Calculated properties

Calculations on rhombohedral Ba<sub>2</sub>AuO<sub>2</sub>F (R-3m) with HSE06 yield a theoretical lowest direct bandgap of 3.533 eV.

With HSE06, we obtain for monoclinic In<sub>2</sub>Hf<sub>2</sub>O<sub>7</sub> (C2/m) (in the unit cell of Sc<sub>2</sub>Hf<sub>2</sub>O<sub>7</sub>) a theoretical lowest direct bandgap of 4.497 eV.

With HSE06+D3(BJ), we obtain for rhombohedral tin disulfide (R-3m) ((0001) biaxial strain, ε = +0.8%) a theoretical lowest direct bandgap of 2.520 eV, an E<sub>strain</sub> of 1.473 meV/atom and an average in-plane stress (σ<sub>xx</sub> + σ<sub>yy</sub>)/2 (tensile > 0) of 1.332 GPa. Experiment gives unstrained SnS2 (CdI2 type, P-3m1) a smallest direct gap of 2.88 eV (single crystal, forbidden direct transitions, optical absorption).

Calculations on orthorhombic BaSrHgSb<sub>2</sub> (Cmc2<sub>1</sub>) with HISS yield a theoretical lowest direct bandgap of 0.768 eV.

With GW (G0W0 from r2SCAN), we obtain for monoclinic GeTiO<sub>4</sub> (Cc) (remark: doubtful: the step to a band edge, which was taken from another method's bands, may not hold here) a theoretical lowest direct bandgap of 6.999 eV.

Calculations on monoclinic MgPbSn<sub>2</sub>Te<sub>4</sub> (P2/m) with HSE06 (remark: doubtful: the gap is so narrow that the bands may be crossed or inverted) yield a theoretical lowest direct bandgap of 0.541 eV.

Calculations on HgPbF6 (R-3) with SCAN+rVV10 (remark: doubtful: it relaxed to a cell whose proportions differ from the given one's by over 8%) yield a theoretical lowest direct bandgap of 1.730 eV.

With r2SCAN+D3(BJ), we obtain for orthorhombic Al<sub>3</sub>GaP<sub>2</sub>As<sub>2</sub> (Amm2) ([100] axis strained uniaxially by +1.6%) a theoretical lowest direct bandgap of 1.660 eV.

With HSE06+D3, we obtain for orthorhombic oxygen (Cmcm) (at 1.5 GPa) a theoretical lowest direct bandgap of 2.151 eV.

With mBEEF, we obtain for Cs2Cd2SSe2 (C2/m) a theoretical lowest direct bandgap of 1.992 eV.

Calculations on orthorhombic yttrium fluorosulfide (Pnma) with HSE06 yield a theoretical lowest direct bandgap of 4.483 eV.

With r2SCAN0, we obtain for triclinic Zn<sub>3</sub>CdSSe<sub>2</sub>Te (P1) (uniaxial [001] strain of +1.6%, laterally clamped) a theoretical lowest direct bandgap of 2.856 eV.

With r2SCAN, we obtain for tetragonal In<sub>2</sub>GaAlN<sub>4</sub> (P-42m) ((001) biaxial strain, ε = -3%) a theoretical lowest direct bandgap of 1.201 eV.

Calculations on rhombohedral ZnGa<sub>4</sub>P<sub>4</sub>S (R3m) ((11-20) biaxial strain, ε = +1%) with HSE12 yield a theoretical lowest direct bandgap of 2.640 eV.

Calculations on orthorhombic antimony triselenide with HSE06 yield a theoretical lowest direct bandgap of 1.428 eV. As measured, it has a smallest direct gap of 1.17 eV (orthorhombic, 298 K).

With HSE06, we obtain for KLuSe2 (P-3m1) (+2% biaxial strain in the (10-10) plane) a theoretical lowest direct bandgap of 3.212 eV.

With GFN1-xTB (tight binding), we obtain for 33R-SiC (R3m) (+3% biaxial strain in the (0001) plane, other dimensions held) a theoretical lowest direct bandgap of 3.019 eV. In experiments on unstrained SiC (cubic, F-43m), the smallest direct gap is 6.0 eV (300 K).

With PBE0, we obtain for rhombohedral ordered Mg<sub>0.2</sub>Cd<sub>0.8</sub>S (R3m) ((11-20) biaxial strain, ε = -2.4%) a theoretical lowest direct bandgap of 3.012 eV, an E<sub>strain</sub> of 8.215 meV/atom and an average in-plane stress (σ<sub>xx</sub> + σ<sub>yy</sub>)/2 (tensile > 0) of -2.181 GPa.

With PBEsol, we obtain for tetragonal AgGa<sub>4</sub>AlSe<sub>8</sub> (P-42m) a theoretical lowest direct bandgap of 0.691 eV.

With B1WC, we obtain for monoclinic Cs<sub>2</sub>Cd<sub>2</sub>SPo<sub>2</sub> (C2/m) ([001] axis strained uniaxially by +1%) a theoretical lowest direct bandgap of 1.781 eV.

Calculations on tetragonal ordered InP<sub>0.8</sub>Sb<sub>0.2</sub> (I-4m2) ((001) biaxial strain, ε = -1%) with HSE06 yield a theoretical lowest direct bandgap of 0.724 eV.

With r2SCAN0, we obtain for cuprite (copper(I) oxide) a theoretical lowest direct bandgap of 2.982 eV. When Cu2O (Pn-3m) is measured, the band gap is 2.1 eV (direct).

With rSCAN, we obtain for In2Ga2AsP3 (P3m1) a theoretical lowest direct bandgap of 0.472 eV.

Calculations on monoclinic Li<sub>3</sub>BrICl (Cc) ((100) biaxial strain, ε = +0.75%) with PBEsol yield a theoretical lowest direct bandgap of 4.323 eV.

Calculations on monoclinic WMo<sub>2</sub>S<sub>2</sub>Se<sub>4</sub> (Cm) ([010] axis strained uniaxially by +2.4%) with HSE06+D3(BJ) yield a theoretical lowest direct bandgap of 1.833 eV.

Calculations on tetragonal CsRb<sub>2</sub>TaSe<sub>4</sub> (I-42m) with HSE06 yield a theoretical lowest direct bandgap of 2.937 eV.

With r2SCAN, we obtain for orthorhombic tantala (Cmmm) (shear strain of +4.5% between the [001] and [100] directions) a theoretical lowest direct bandgap of 3.204 eV. Experimentally, unstrained Ta2O5 (Amm2) has a band gap of 4.0 eV (powder, diffuse reflectance).

With rev-vdW-DF2, we obtain for 2H-WS2 (P63/mmc) (+1% uniaxial strain along [11-20]) a theoretical lowest direct bandgap of 1.744 eV. In the lab, unstrained WS2 (P63/mmc) shows a smallest direct gap of 1.97 eV (spectroscopic ellipsometry).

Calculations on rhombohedral Ba<sub>3</sub>In<sub>4</sub>O<sub>9</sub> (R-3) with PBE0-1/3 yield a theoretical lowest direct bandgap of 4.520 eV.

With PBEsol, we obtain for Mg2SiGeAs4 (I-4) a theoretical lowest direct bandgap of 1.092 eV.

With PBEsol, we obtain for tetragonal Na<sub>2</sub>AgAsSe<sub>4</sub> (I-4) a theoretical lowest direct bandgap of 0.941 eV.

Calculations on InAl3As2Sb2 (R3m) (at 1.5 GPa) with r2SCAN yield a theoretical lowest direct bandgap of 0.926 eV.